Simulation summary

- Ba (space group Im-3m): PBE0 mean atomic volume 67.2 Å³ per atom; vs experiment: volume 63.44 Å³/atom (300 K, diffraction)
- Tl2Cd2(SO4)3 (space group P213): revPBE mean atomic volume 16.5 Å³ per atom; vs experiment: volume 14.89 Å³/atom (295 K, diffraction)
- hexagonal lanthanum bromide: revTPSS mean atomic volume 31.5 Å³ per atom; vs experiment: volume 30.98 Å³/atom (diffraction)
- orthorhombic BiO9SmW2 (space group Pnma): r2SCAN+D3 mean atomic volume 14.0 Å³ per atom; vs experiment: volume 14.09 Å³/atom (293 K, diffraction)
- rhombohedral lithium nitrate (space group R-3c): HSE06+D3 mean atomic volume 9.3 Å³ per atom
- anglesite (PbSO4) (space group Pnma): r2SCAN+D3 mean atomic volume 13.1 Å³ per atom
- Ba3Gd2P4S16 (space group Pbcn): DFT-PBEsol mean atomic volume 24.3 Å³ per atom; vs experiment: volume 24.87 Å³/atom (293 K, diffraction)
- melilite-type CdGe2OS6Sr2: DFT-PBE mean atomic volume 24.9 Å³ per atom
- Ba4Cu3Ge20 clathrate: PBE0 mean atomic volume 22.7 Å³ per atom; vs experiment: volume 22.53 Å³/atom (diffraction)
- downeyite (selenium dioxide): BEEF-vdW mean atomic volume 17.0 Å³ per atom; vs experiment: volume 14.75 Å³/atom (286 K, diffraction)
- tetragonal Ge3Nb5: PET-OMat (a learned potential that was trained on PBE), at its own relaxed structure and not DFT's mean atomic volume 17.0 Å³ per atom
- rhombohedral thallium arsenic selenide (space group R3m): OFR2 mean atomic volume 28.5 Å³ per atom; vs experiment: volume 28.50 Å³/atom (diffraction)
- tetragonal K2Se6Sn2Zn (space group P4/ncc): RPBE (remark: it relaxed far from the starting structure) mean atomic volume 36.3 Å³ per atom; vs experiment: volume 29.55 Å³/atom (293 K, diffraction)
- monoclinic B12H10O24Zn (space group P21/c): hybrid DFT (HSE06) mean atomic volume 9.1 Å³ per atom; vs experiment: volume 8.94 Å³/atom (296 K, diffraction)
- hexagonal terbium indate (space group P63cm): HSEsol mean atomic volume 13.8 Å³ per atom; vs experiment: volume 14.14 Å³/atom (273 K, diffraction)
- Cr3B4 (space group Immm): DFT-PBEsol mean atomic volume 7.8 Å³ per atom; vs experiment: volume 8.20 Å³/atom (diffraction)